Computed values

Formula  Space group  Method  Calculated bandgap energy [eV]  observed
K4CdV5O15Cl  P4  hybrid DFT (HSE06)  3.53  -
ordered Ba0.875Ca0.125O2  Cm, monoclinic  DFT (PBEsol)  2.45  -
RbCdCl3  Pnma  r2SCAN+rVV10  4.32  -
Au2F8Sn  P-1, triclinic  hybrid DFT (HSE06)  3.11  -
Gd3N2S  P-3m1, trigonal  hybrid DFT (HSE06)  0.00  -
C3Si2Ti5  R-3m, rhombohedral  DFT (r2SCAN)  0.00  -
Ba2H3I  P-3m1, trigonal  hybrid DFT (HSE06)  3.15  -
chalcopyrite magnesium silicon arsenide  I-42d, tetragonal  hybrid DFT (HSE06)  1.81  band gap 1.83 eV
AsSe2Y3  Immm, orthorhombic  HSE06 with spin-orbit coupling  0.00  -
BiLaO3  R3c, rhombohedral  hybrid DFT (HSE06)  4.39  -
C6H5O4N2F  P21/c, monoclinic  hybrid DFT (HSE06)  4.54  -
BaHf4N6  C2/m, monoclinic  hybrid DFT (HSE06)  2.27  -